With N12, we obtain for CoPtPb8 in C222 a calculated band-gap energy of 0.00 eV.
Calculations on GaP2Zr6 in #189 (under biaxial strain of +3% in the (0001) plane) with LDA+SOC yield a density of states N(E) averaged over approximately EF ± 0.2 eV of 0.389 states/eV per atom, an energy difference ΔE with respect to the unstrained lattice of 25.82 meV atom⁻¹ and a mean in-plane normal stress in the tension-positive convention of 7.202 GPa.
Calculations on LiZr4 in #12 with LDA (remark: doubtful: it includes the strain energy of another functional's geometry) yield a ΔHf of 0.13 eV/atom.
Calculations on CdPb4SeTe4 in #139 with PBEsol yield an imaginary part of the refractive index at 193 nm of 1.607.
With r²SCAN+D3(BJ), we obtain for C11H15AuCl2N2O2 in #1 a V/N of 9.9 Å3/atom. Measurements on it find a volume of 10.55 Å³/atom (296 K, diffraction).
With SCAN+rVV10, we obtain for fcc Ar in Fm-3m (+0.8% biaxial strain in the (111) plane) a V/N of 33.3 Å3/atom.
Calculations on TeO3 in R-3c (-0.8% uniaxial strain along [0001]) with SG4 yield a V/N of 11.7 Å3/atom. Measurements on unstrained TeO3 (R-3c) find a volume of 11.35 Å³/atom (diffraction).
With r2SCAN, we obtain for CdLaPd2 in R-3m a V/N of 22.1 Å3/atom.
With r²SCAN+rVV10, we obtain for Au2In2SbSn in #160 a ΔHf of -0.13 eV/atom.
With PBEsol, we obtain for TiMoRuIr5 in Pmm2 a ΔHf of -0.49 eV/atom.
With r2SCAN, we obtain for MoNi2Ru2Si6Ta in #8 (+2% axial strain in the [001] direction) a longest Ru bond length in the first coordination shell of 2.534 Å and an average strain perpendicular to the loading direction of -0.825 %.
Calculations on CoNi3 in #187 (under biaxial strain of +1% in the (0001) plane) with PBEsol yield a V/N of 10.5 Å3/atom.